Simulation summary

crystal, symmetry, experimental value, functional, result
NiY₄B₁₄, "P4/mnc, tetragonal", -, r2SCAN, incompressibility 188 GPa
C₃₀H₂₈N₆NiO₄S₂, "P1̄, triclinic", -, HSE06, computed direct band gap 2.88 eV; computed fundamental gap including spin–orbit effects 2.86 eV
Bi₂Ti₄P, "I4/mcm, tetragonal", -, r2SCAN, computed band-gap energy 0.00 eV
Ca2Ag2Sn, C2/c, -, r2SCAN, distance between nearest silver atoms 2.74 Å; NN Ag–Sn separation 2.87 Å; NN Ca–Ag separation 3.14 Å
V₅NaS₈, "Cm, monoclinic", -, r2SCAN, total magnetic moment per atom 0.14 μB/atom
Al₈YLa₇O₂₄, "Pm3̄m, cubic", -, r2SCAN, m_e* 0.58 m_e
CeSr₂F₈, "I4̄2m, tetragonal", -, r2SCAN, effective hole mass parallel to the ab plane 11 m_e; hole effective mass along [001] 10 m_e
Rh₆HfSiP₃, "P6̄, hexagonal", -, r2SCAN, Hf 5d contribution to N(E_F) in states per eV per Hf atom 0.39; Rh 4d contribution to N(E_F) in states per eV per Rh atom 0.36; Si 3p contribution to N(E_F) in states per eV per Si atom 0.18; P 3p contribution to N(E_F) in states per eV per P atom 0.12
Ag2AuGa, Pnma, -, r2SCAN, number of electrons in occupied 4d states per Ag atom 9.8; occupied Ag 4d band center relative to the Fermi level -4.85 eV; number of electrons in occupied 5d states per Au atom 9.6; occupied Au 5d band center relative to the Fermi level -4.93 eV; number of electrons in occupied 4s states per Ga atom 1.5; occupied Ga 4s band center relative to the Fermi level -6.31 eV
PdYBaS₃, "Cmcm, orthorhombic", -, r2SCAN, reflectivity (450 nm) 21 %; reflectivity (550 nm) 20 %; reflectivity (633 nm) 18 %; reflectivity (650 nm) 18 %
Pd₃CoTi₄, "P4/mmm, tetragonal", -, r2SCAN, reflection dip wavelength λ_dip 520 nm; reflectance at the local minimum of the reflection spectrum 44 %
AuPd₄La₂As₃, "P4̄m2, tetragonal", -, r2SCAN, number of electrons in occupied 5d states per La atom 2.0; occupied La 5d band center relative to the Fermi level -2.68 eV; number of electrons in occupied 4f states per La atom 0.2; occupied La 4f band center relative to the Fermi level -1.98 eV; number of electrons in occupied 4d states per Pd atom 9.3; occupied Pd 4d band center relative to the Fermi level -3.31 eV
Sn₂CuCa, "Immm, orthorhombic", -, r2SCAN, reflectivity (450 nm) 55 %; reflectivity (550 nm) 55 %; reflectivity (633 nm) 56 %; reflectivity (650 nm) 57 %
Pb2YUS6, R3, -, r²SCAN+rVV10, m_e* 6.50 m_e
Mg₂GeBi, "R3m, rhombohedral", -, r²SCAN+rVV10, abs(C_Q) for Bi 292 MHz; max. NQR freq. (Bi) 48.6 MHz
Fe₂LaSrO₆, "R32, rhombohedral", -, r²SCAN+U, interband ε_2 averaged over 800–2500 nm 3.2
Ir₃Ni, "C2/m, monoclinic", -, r2SCAN, "ω_p 6.24 eV; Fermi velocity v_F (rms) 4.67 ×10⁵ m/s; ρ_0λ product 6.65 ×10⁻¹⁶ Ω m²; ħω_p,min 4.06 eV; plasma frequency along the direction where it is highest 7.38 eV; electrical resistivity times electron mean free path (ρ·λ) for transport along the best axis 4.98 ×10⁻¹⁶ Ω m²"
CrMoWNb, "F4̄3m, cubic", -, r2SCAN, V/N 15.2 A^3/atom
MnAgK₃Cl₆, "R3̄c, rhombohedral", -, r²SCAN+U+rVV10, average spin moment per Mn atom including induced moments 5 μ_B
KGeON, Pca21, -, r2SCAN, energy separation between the two highest valence bands 0.04 eV
Dy2O3, R-3c, "Dy2O3 (Ia-3): refractive index = 1.9757 (single crystal, at 589.3 nm, small-prism refractometry); Dy2O3 (phase not stated): electronic permittivity = 3.42 (optical-region permittivity, evaporated thin film, amorphous or polycrystalline)", r²SCAN shifted to the HSE06 gap, n(0) 1.93; high-frequency dielectric constant ε_∞ 3.71; index of refraction at 589 nm 1.96; long-wavelength birefringence 0.048; birefringence at a wavelength of 589 nm 0.051; Abbe coefficient 44
RuLaP₂, "P2₁/m, monoclinic", -, r2SCAN, interband ε_2 averaged over 800–2500 nm 19
Cd₃RhY₁₀, "P6₃/mmc, hexagonal", -, r2SCAN, shear modulus of elasticity 25.5 GPa; tensile modulus 66.0 GPa; Poisson ratio (ν) 0.29; density 5.53 g/cm^3; incompressibility K 53.4 GPa; A_U 0.28
In3MoO7, P21, -, HSE06, computed direct band gap 1.95 eV